Computed values

| Crystal | Symmetry | Theory | Remark | Result | experiment |
|---|---|---|---|---|---|
| ZnP<sub>2</sub> (zinc phosphide) | I4<sub>1</sub>22 | PBEsol | - | hole mass (harmonic mean over directions) 0.246 m_e; shear modulus (Hill average) 41.71 GPa; Young's modulus (Hill average) 103.7 GPa; elastic constant C11 88.81 GPa; elastic constant C12 57.71 GPa | ZnP2 (P21/c): hole mass 4.27 m_e (along a, exciton reflectivity and transmission spectra); ZnP2 (P43212): shear modulus 39.3 GPa (by ultrasound, on a single crystal) |
| K<sub>2</sub>SiH<sub>6</sub> | P-3m1 | r2SCAN | - | hole mass (harmonic mean over directions) 0.977 m_e | - |
| Mg2Sc3AlO8 | R-3m | r2SCAN | doubtful | hole mass (harmonic mean over directions) 1.189 m_e | - |
| Ga<sub>2</sub>Al<sub>3</sub>N<sub>5</sub> (gallium aluminum nitride) | R3m | HLE17 | - | hole mass (harmonic mean over directions) 0.639 m_e | - |